[r2SCAN] PtAgO2 in P2/m, Pd substituting for Ag (site 2 of 2), 1 in 6: a = 6.172 Å, b-axis lattice constant = 3.094 Å, unit cell dimension c = 6.356 Å, average of the 2 shortest interatomic distances from the doping site = 2.096 Å, per-atom volume change ΔV/V_0 = -0.558 %
[r2SCAN] IrCo7Si8 in R3, #146, substitutional Fe impurity at the Co site (FeCo) (site 3 of 3), 1 of 14 replaced: a = 6.273 Å, unit cell dimension c = 15.40 Å, average of the 13 shortest interatomic distances from the doping site = 2.538 Å, per-atom volume change ΔV/V_0 = 0.119 %
[r2SCAN] Rh2Si in Pnma, #62, substitutional Sn impurity at the Si site (SnSi), 1 of 8 replaced: a = 5.472 Å, b-axis lattice constant = 3.960 Å, unit cell dimension c = 7.471 Å, average of the 10 shortest interatomic distances from the doping site = 2.680 Å, per-atom volume change ΔV/V_0 = 2.651 %
[r2SCAN] beta-MoGe2: a = 3.319 Å, unit cell dimension c = 8.193 Å; vs experiment: a = 3.313, c = 8.195 Å (β, X-ray diffraction)
[r2SCAN] La2Ru2CGe2 in C2/m, #12: a = 11.41 Å, b-axis lattice constant = 4.207 Å, unit cell dimension c = 7.260 Å
[HSE06] Ga5Al3N8 in R3m, #160, substitutional B impurity at the Ga site (BGa) (site 4 of 5), 5% B substitution: a = 3.127 Å, unit cell dimension c = 61.26 Å, average of the 4 shortest interatomic distances from the doping site = 1.677 Å, per-atom volume change ΔV/V_0 = -1.818 %
[r2SCAN] Nb10Si7 in P-31m, #162, substitutional Zn impurity at the Si site (ZnSi) (6-fold site), 1 of 14 replaced: a = 7.672 Å, unit cell dimension c = 5.338 Å, average of the 6 shortest interatomic distances from the doping site = 2.512 Å, per-atom volume change ΔV/V_0 = 0.191 %
[HSE06] CuZn2AlTe4 in I-42m, #121, substitutional In impurity at the Al site (InAl), 1 of 5 replaced: a = 6.125 Å, unit cell dimension c = 12.21 Å, average of the 4 shortest interatomic distances from the doping site = 2.789 Å, per-atom volume change ΔV/V_0 = 1.022 %
[r2SCAN] Sr3MgY3S8 in R-3m, #166, substitutional Se impurity at the S site (SeS) (6-fold site), 1 of 16 replaced: a = 7.980 Å, unit cell dimension c = 20.50 Å, average of the 6 shortest interatomic distances from the doping site = 2.913 Å, per-atom volume change ΔV/V_0 = 0.941 %
[r2SCAN] TiGeO4 in I4_1md, #109, substitutional Ga impurity at the Ge site (GaGe), 1 of 8 replaced: a = 6.368 Å, unit cell dimension c = 5.880 Å, average of the 6 shortest interatomic distances from the doping site = 1.976 Å, per-atom volume change ΔV/V_0 = 0.587 %
[r2SCAN] MgBi2O6 in P42/mnm, Au substituting for Mg, 1 in 4: a = 4.869 Å, unit cell dimension c = 9.936 Å, average of the 6 shortest interatomic distances from the doping site = 2.124 Å, per-atom volume change ΔV/V_0 = 2.884 %
[r2SCAN] LaPt2B2C in I4/mmm, #139: a = 3.880 Å, unit cell dimension c = 10.77 Å; vs experiment: a = 3.868 Å
[r2SCAN] Mo3B2 in P4/mbm: a = 6.013 Å, unit cell dimension c = 3.143 Å; vs experiment: a = 6, c = 3.1 Å (tetragonal)
[r2SCAN+D3(BJ)] Ta2CSeTe in P3m1, #156, substitutional P impurity at the C site (PC), 1 of 7 replaced: a = 3.406 Å, unit cell dimension c = 9.321 Å, average of the 6 shortest interatomic distances from the doping site = 2.445 Å, per-atom volume change ΔV/V_0 = 2.417 %
[HSE06] Ca4Sb2S in I-42d, #122, substitutional Bi impurity at the Sb site (BiSb), 1 of 8 replaced: a = 9.161 Å, unit cell dimension c = 9.569 Å, average of the 8 shortest interatomic distances from the doping site = 3.269 Å, per-atom volume change ΔV/V_0 = 0.797 %
[r2SCAN] Pd4Ag in R-3m, #166: a = 2.778 Å, unit cell dimension c = 34.38 Å, crystallographic density D_x = 11.56 g/cm3, avg. NN distance r_NN = 2.774 Å, min. internuclear distance = 2.772 Å
[r2SCAN] Zr4AlC2Sb in P-6m2: a = 3.376 Å, unit cell dimension c = 14.33 Å, crystallographic density D_x = 6.311 g/cm3, avg. NN distance r_NN = 2.496 Å, min. internuclear distance = 2.312 Å
[r2SCAN] Li2HgSnTe4 in I-42m: a = 6.405 Å, unit cell dimension c = 12.85 Å
[r2SCAN] KAcSeTe in R3m, #160, substitutional Bi impurity at the Se site (BiSe), 1 of 7 replaced: a = 4.753 Å, unit cell dimension c = 23.79 Å, average of the 6 shortest interatomic distances from the doping site = 3.475 Å, per-atom volume change ΔV/V_0 = 1.893 %
[r2SCAN] beta-MgMoO4 in C2/m, #12, substitutional Ta impurity at the Mg site (TaMg) (site 2 of 2), 1 of 4 replaced: a = 10.25 Å, b-axis lattice constant = 9.237 Å, unit cell dimension c = 7.204 Å, average of the 6 shortest interatomic distances from the doping site = 1.999 Å, per-atom volume change ΔV/V_0 = 0.355 %
[r2SCAN] Ba2ZrTiO6 in P4mm, #99, substitutional Sb impurity at the Ti site (SbTi), 1 of 4 replaced: a = 5.810 Å, unit cell dimension c = 4.155 Å, average of the 5 shortest interatomic distances from the doping site = 1.990 Å, per-atom volume change ΔV/V_0 = 0.537 %
[r2SCAN] Cd3HgSeTe3 in P3m1, #156: a = 4.568 Å, unit cell dimension c = 14.93 Å
[r2SCAN] MgLaRhSi2 in I-4m2, #119, substitutional Sn impurity at the Si site (SnSi), 1 of 10 replaced: a = 4.201 Å, unit cell dimension c = 10.95 Å, average of the 5 shortest interatomic distances from the doping site = 2.717 Å, per-atom volume change ΔV/V_0 = 2.537 %
[r2SCAN+rVV10] Ti2Pt2Se7Te in Pm, Fe substituting for Pt (next to 5 Se and 1 Te), 1 in 4: a = 6.322 Å, b-axis lattice constant = 3.655 Å, unit cell dimension c = 11.59 Å, average of the 6 shortest interatomic distances from the doping site = 2.463 Å, per-atom volume change ΔV/V_0 = -1.163 %
[r2SCAN] Hf2Zr2WC5 in R3m, Ti substituting for Hf (site 2 of 2), 25% Ti: a = 3.234 Å, unit cell dimension c = 39.66 Å, average of the 6 shortest interatomic distances from the doping site = 2.235 Å, per-atom volume change ΔV/V_0 = -1.837 %
[PBEsol] AgSn5 in Fmmm, #69: a = 9.604 Å, b-axis lattice constant = 9.604 Å, unit cell dimension c = 13.37 Å
[r2SCAN] Fr2Ga3 in Fmmm, Zn substituting for Ga (5-fold site), 1 in 18: a = 8.885 Å, b-axis lattice constant = 8.875 Å, unit cell dimension c = 17.31 Å, average of the 5 shortest interatomic distances from the doping site = 2.632 Å, per-atom volume change ΔV/V_0 = -0.443 %
[r2SCAN] InAl6P4As3 in R3m, Ge substituting for P (site 3 of 4), 1 in 12: a = 3.981 Å, unit cell dimension c = 68.47 Å, average of the 4 shortest interatomic distances from the doping site = 2.487 Å, per-atom volume change ΔV/V_0 = 0.630 %
[r2SCAN] Cd3Zn4SSe6 in Cm, #8: a = 13.68 Å, b-axis lattice constant = 4.091 Å, unit cell dimension c = 12.40 Å
[r2SCAN] AgCu5 in Cmmm, #65, substitutional Mn impurity at the Cu site (MnCu) (site 2 of 3), 1 of 30 replaced: a = 3.672 Å, b-axis lattice constant = 11.01 Å, unit cell dimension c = 3.724 Å, average of the 12 shortest interatomic distances from the doping site = 2.623 Å, per-atom volume change ΔV/V_0 = 0.814 %
[r2SCAN] MgLaPd2Ga in I-4m2, #119, substitutional Zr impurity at the La site (ZrLa), 1 of 5 replaced: a = 4.002 Å, unit cell dimension c = 12.36 Å, average of the 8 shortest interatomic distances from the doping site = 2.870 Å, per-atom volume change ΔV/V_0 = -3.186 %
[r2SCAN] BaZnSi in P6_3/mmc, #194, substitutional Ga impurity at the Si site (GaSi), 25% Ga substitution: a = 4.367 Å, unit cell dimension c = 9.927 Å, average of the 3 shortest interatomic distances from the doping site = 2.521 Å, per-atom volume change ΔV/V_0 = 1.597 %